Computed values

## GaAl2Se3 in C2/m, no. 12, fixed GaAl2Te3 cell
r2SCANh results
theoretical band gap: 1.99 eV

## Mg2GeO4 in I-42d, no. 122, under biaxial strain of +1.5% in the (001) plane
TASK results
theoretical band gap: 5.64 eV
experimental value: Mg2GeO4 (spinel, Fd-3m): optical gap = 5.1 eV (film, spectroscopic ellipsometry)

## VRe7 in P4/mmm, no. 123, fixed VW7 cell
HSE12 results
theoretical band gap: 0.00 eV

## AuInS2 in P4_2/m, no. 84, (001) plane strained biaxially by +1%, remaining dimensions unchanged
MGGAC results
theoretical band gap: 3.38 eV

## VOF2 in Imm2, no. 44, +−+− spin arrangement
B3LYP results
theoretical band gap: 3.71 eV

## MgHg2SeTe2 in Immm, no. 71
HSE06 results
theoretical band gap: 0.00 eV

## HfTiCr4 in Pmma, -1.5% uniaxial strain along [100]
HSE06 results
theoretical band gap: 0.00 eV

## Ag5In2 in P-1, no. 2
HSE06 results
theoretical band gap: 0.00 eV

## TaW4Cr4 in I4/mmm, no. 139, (001) plane strained biaxially by +2%, remaining dimensions unchanged
HSE06 results
theoretical band gap: 0.00 eV

## BiSe2 in C2/m
HSE06+D3 results
theoretical band gap: 1.33 eV

## ZrSe3 in Cmcm
r2SCAN+rVV10 results
theoretical band gap: 0.54 eV
experimental value: ZrSe3 (ZrSe3 type, P21/m): optical gap = 1.25 eV

## Pd3Mg7 in Im-3m, no. 229, fixed Pd3In7 cell
MS2 results
theoretical band gap: 0.00 eV

## Hg3Zn3SSe5 in P3m1, on the lattice of Hg3Cd3SSe5
HSE06 results
theoretical band gap: 0.45 eV

## Ru2O3 in C2/m, no. 12, fixed V2O3 cell
PBEsol results
theoretical band gap: 0.00 eV

## AlB4N5 in I-4, no. 82, uniaxially strained by +3% along [001], zero transverse strain
DD-r2SCANH results
theoretical band gap: 5.86 eV

## HfAl3C2N2 in C2/m, on the lattice of HfMo3C2N2
MS-PBEl results
theoretical band gap: 0.00 eV

## In2Se in C2/m, no. 12, at p = 4 GPa
BEEF-vdW results
theoretical band gap: 0.00 eV

## MoWSi2C4 in P3m1, no. 156
HSE06 results
theoretical band gap: 0.00 eV

## Ge5SSe3Te in R3m, at 8 GPa
HSE06 results
theoretical band gap: 0.00 eV

## C7H7BrO4 in P-1, no. 2
HSE06+D3 results
theoretical band gap: 3.79 eV

## MoPt2 in Immm, no. 71, under biaxial strain of +1% in the (010) plane
HSE06 results
theoretical band gap: 0.00 eV

## ZnO2 in Pa-3, no. 205, uniaxially strained by +3% along [110], zero transverse strain
DD-PBE0 results
theoretical band gap: 4.84 eV
experimental value: ZnO2 (Pa-3): band gap = 4.6 eV (nanostructure, optical absorption)

## ScP in P6_3/mmc, no. 194, atoms initially in the NiAs-type arrangement
HSE12s results
theoretical band gap: 0.00 eV
experimental value: ScP (Fm-3m): band gap = 1.1 eV (p to d gap)

## InB3N2P2 in Pmm2, no. 25, (010) plane strained biaxially by +3%, remaining dimensions unchanged
GW (G₀W₀@HSE06) results
theoretical band gap: 0.62 eV

## Ta5W4 in I4/mmm
OFR2 results
theoretical band gap: 0.00 eV

## Tl2MgFCl3 in Immm, no. 71
HSE06 results
theoretical band gap: 3.33 eV

## Hf3Ge2 in P4/mbm, no. 127, at p = 5 GPa
HSE06 results
theoretical band gap: 0.00 eV
experimental value: Hf3Ge2 (P4/mbm) at ambient pressure: band gap = 0 eV (metallic, no gap)

## NdPd2Sn2 in I4/mmm, -3% uniaxial strain along [100]
PBEsol results
theoretical band gap: 0.00 eV

## RbKCdTe in F-43m, no. 216
RS-DDH results
theoretical band gap: 2.09 eV

## LaScWO6 in P312, on the lattice of LaAlWO6
GW (G₀W₀@r2SCAN) results
theoretical band gap: 5.18 eV

## RhPt5Ag4 in P4/mmm, no. 123
HSE06 results
theoretical band gap: 0.00 eV

## LaPd4Al3 in R-3m
HSE06 results
theoretical band gap: 0.00 eV